First-principles data

Task: estimate the HSE06@PBE result for indium gallium sulfide (InGaS3) in R32.
Answer: theoretical bandgap energy 1.33 eV
In experiments on InGaS3 (P61), the band gap is 2.73 eV (imaging spectroscopic ellipsometry).

Q: What does HSEsol give for Ba4ZrTi3O12 in Im-3m?
A: The theoretical bandgap energy is 3.46 eV.

Q: What does WC give for the (0001) facet of intermetallic Au2Cu in P-3m1 (6.7 Å film)?
A: The theoretical bandgap energy is 0.00 eV.

Q: What does DFT-PBEsol give for ReSTe in F-43m (remark: doubtful: the gap is so narrow that the bands may be crossed or inverted)?
A: The theoretical bandgap energy is 0.10 eV.

Task: estimate the DFT-HSE06 result for Pb2ZrTiO6 (PZT 50/50) in P4mm.
Answer: theoretical bandgap energy 3.50 eV

Task: estimate the PBE+D3(BJ) result for a freestanding sheet of tin zinc oxide (Sn5ZnO6) in Pm (1 layer).
Answer: theoretical bandgap energy 2.61 eV

Task: estimate the DFT (LDA) result for Y2Sc6AlInN10 in Pm.
Answer: theoretical bandgap energy 0.25 eV

Task: estimate the DFT-HSE06 result for a (010)-oriented slab of yttrium scandium indium nitride (YScInN3) (about 7 Å thick (on the ordered crystal's own axes)).
Answer: theoretical bandgap energy 2.28 eV

Q: What does PBEsol+D3(BJ) give for a freestanding sheet of vulcanite (copper monotelluride) (1 layer)?
A: The theoretical bandgap energy is 0.00 eV.

Task: estimate the DFT-PBE result for SnGe3Si8 in P1.
Answer: theoretical bandgap energy 0.47 eV

Q: What does HSE06@PBE give for YNbO4 in P2/c?
A: The theoretical bandgap energy is 5.42 eV.
Experiment gives YNbO4 (C2/c) a band gap of 4.1 eV (powder, absorption edge and luminescence excitation).

Task: estimate the DFT-PBE result for the (10-10) facet of scandium indium aluminum nitride (Sc2InAl3N6) in P31m (14.8 Å film).
Answer: theoretical bandgap energy 2.11 eV

Q: What does HSE06@PBE give for wurtzite AlAs in P63mc?
A: The theoretical bandgap energy is 2.40 eV.
As measured, AlAs (zincblende, F-43m) has a band gap of 2.13 eV (300 K, indirect).

Q: What does HSE06+D3(BJ) give for the (100) facet of In3P2Sb in I-4m2 (4.3 Å film)?
A: The theoretical bandgap energy is 1.79 eV.

Task: estimate the B3LYP result for BaSrTi2O6 (BST50) in Fm-3m.
Answer: theoretical bandgap energy 3.57 eV
Experiment gives Ba0.5Sr0.5TiO3 (alloy, Pm-3m) an optical gap of 3.05 eV (film, spin-coated at 5500 rpm on Si, annealed at 850 C, Tauc plot from reflectance).

Task: estimate the r²SCAN+rVV10 result for the (11-20) surface of In3NPAs in P3m1 (6.0 Å film).
Answer: theoretical bandgap energy 0.73 eV